{"formula": "Ba2Zn2SnAs4", "sg": "C2/m", "xc": "r2SCAN+rVV10", "density of states at the Fermi level with spin-orbit coupling [per eV per atom]": 0.05}
{"formula": "Li4Ga3Si3O12Br", "sg": "P-43n", "xc": "r2SCAN shifted to the HSE06 gap", "static refractive index n(0)": 1.60, "high-frequency dielectric constant ε∞": 2.54, "refractive index at 589 nm": 1.61, "Abbe value": 56, "threshold energy for direct absorption of 1 per micrometer [eV]": 5.65, "theoretical offset of the absorption onset above the band gap [eV]": 0.04}
{"formula": "monoclinic MnPdO₄", "sg": "P2₁/c, No. 14", "xc": "r2SCAN+U", "electron DOS mass mde [m_0]": 0.99, "Nc at 300 K [per cm³]": 2.5e+19, "spacing of the two lowest conduction bands in the spin channel of the CBM [eV]": 0.10, "effective mass of holes [m_0]": 5.5, "effective hole mass for density of states calculations [m_0]": 9.8, "effective DOS Nv (T = 300 K) [per cm³]": 7.7e+20}
{"formula": "tetragonal Ba₂MgGa₇", "sg": "P4̄m2, No. 115", "xc": "DFT-r2SCAN", "L* value": 81, "a*": 3, "b* coordinate in CIELAB colour space": -2, "C*": 3}
{"formula": "hexagonal Sc₈CoIn₃", "sg": "P6₃mc, No. 186", "xc": "DFT-r2SCAN", "D(EF) [per eV per atom]": 0.21}
{"formula": "titanite-type CaGe2O5", "sg": "C2/c", "xc": "DFT-r2SCAN", "Vzz(Ca) [×10²¹ V/m²]": 5.42, "EFG asymmetry (Ca)": 0.20, "absolute value of eQV_zz/h at the calcium nucleus [MHz]": 5.35, "highest-frequency Ca NQR line [MHz]": 1.14}
{"formula": "D88 Zr₅Si₃", "xc": "DFT-r2SCAN", "volume per atom [Å³/atom]": 19.3, "expt.": "volume = 18.71 Å³/atom (diffraction)"}
{"formula": "rhombohedral La₂Pd₆Ga", "sg": "R3̄m, No. 166", "xc": "DFT-r2SCAN", "lanthanum 5d occupation number per atom": 1.9, "EF-referenced center of mass of the occupied La 5d partial DOS [eV]": -3.17, "lanthanum 4f occupation number per atom": 0.2, "EF-referenced center of mass of the occupied La 4f partial DOS [eV]": -2.72, "palladium 4d occupation number per atom": 9.3, "EF-referenced center of mass of the occupied Pd 4d partial DOS [eV]": -3.25}
{"formula": "CuF2", "sg": "Pbca", "xc": "r2SCAN+U", "formation energy relative to the convex hull [meV/atom]": 15, "ρ_calc [g/cm^3]": 5.19, "expt.": "CuF2 (P21/c): density = 4.85 g/cm³"}
{"formula": "orthorhombic Ag₅AuZn₂", "sg": "Pbam, No. 55", "xc": "DFT-r2SCAN", "E_form [eV/atom]": -0.06}
{"formula": "triclinic Ba₄FePu₃O₁₂", "sg": "P1̄, No. 2", "xc": "r2SCAN+U", "conduction-band effective mass at 16° to the b direction [m_0]": 13, "effective electron mass at 21° to the [011] direction [m_0]": 28, "effective mass of electrons at an angle of 8° to the normal of the (100) plane [m_0]": 49}
{"formula": "tetragonal LiFe(SeO₃)₂", "sg": "I4̄2d, No. 122", "xc": "r2SCAN+U", "Vzz(Li) [×10²¹ V/m²]": 0.147, "EFG asymmetry (Li)": 0.03, "absolute value of eQV_zz/h at the lithium nucleus [MHz]": 0.142, "highest-frequency Li NQR line [MHz]": 0.071, "Vzz(Fe) [×10²¹ V/m²]": -1.56, "EFG asymmetry (Fe)": 0.69}
{"formula": "FrBa2Zn2F9", "sg": "R3m", "xc": "DFT-r2SCAN", "shortest Zn–F distance [Å]": 1.96, "shortest Ba–F distance [Å]": 2.74, "shortest Fr–F distance [Å]": 2.97}
{"formula": "monoclinic Ba₅GaI₅", "sg": "C2/m, No. 12", "xc": "r2SCAN+rVV10", "iodine 5p occupation number per atom": 5.7, "EF-referenced center of mass of the occupied I 5p partial DOS [eV]": -4.90}
{"formula": "hexagonal YMg₃Cu₂", "sg": "P6₃/mmc, No. 194", "xc": "DFT-r2SCAN", "absorptive part of the interband relative permittivity at 3 eV": 7.8, "absorptive part of the interband relative permittivity at 5 eV": 4.6}
{"formula": "monoclinic RbICl₆", "sg": "C2/c, No. 15", "xc": "r2SCAN with spin–orbit coupling", "VB spin splitting [meV]": 0.00, "VB spin-splitting coefficient α [eV Å]": 0.00, "conduction-band spin splitting [meV]": 0.00, "spin-splitting parameter α of the conduction band [eV Å]": 0.00}
{"formula": "cubic CeRhTe", "sg": "F4̄3m, No. 216", "xc": "DFT-r2SCAN", "conduction-band effective mass [m_0]": 0.83}
{"formula": "triclinic K₄HfSb₂F₁₄", "sg": "P1̄, No. 2", "xc": "DFT-r2SCAN", "absolute value of eQV_zz/h at the antimony nucleus [MHz]": 445, "highest-frequency Sb NQR line [MHz]": 130}
{"formula": "orthorhombic Pd₆Au₅Ge", "sg": "Immm, No. 71", "xc": "DFT-r2SCAN", "product of resistivity and electron mean free path along the least favourable axis [×10⁻¹⁶ Ω m²]": 18.2}
{"formula": "PbPaUS6", "sg": "P-31c", "xc": "r2SCAN+rVV10", "conduction-band effective mass [m_0]": 30.00}
{"formula": "monoclinic AgMg(SeO₃)₂", "sg": "C2/m, No. 12", "xc": "DFT-r2SCAN", "shortest Se–O distance [Å]": 1.64, "shortest Mg–O distance [Å]": 2.02, "shortest Ag–O distance [Å]": 2.15}
{"formula": "CaMgIn6", "sg": "P4/mmm", "xc": "DFT-r2SCAN", "Ca 3d partial density of states at the Fermi level per eV per Ca atom": 0.46, "In 5s partial density of states at the Fermi level per eV per In atom": 0.11, "In 5p partial density of states at the Fermi level per eV per In atom": 0.36}
{"formula": "orthorhombic Y₂Cu₂Si₃", "sg": "Cmcm, No. 63", "xc": "DFT-r2SCAN", "theoretical electronic band gap [eV]": 0.00}
{"formula": "orthorhombic Pd₂Te", "sg": "Pnma, No. 62", "xc": "DFT-r2SCAN", "bare conduction-electron plasma energy Ep [eV]": 3.79, "lowest bare plasma energy over all polarisations [eV]": 3.16, "plasmonic quality factor −ε1/ε2 at 633 nm": 0.37, "solar absorptance at zero transmittance [%]": 41, "visible light transmission (VLT) through a 10 nm film [%]": 35, "⟨ε2^inter⟩ (800–2500 nm)": 38}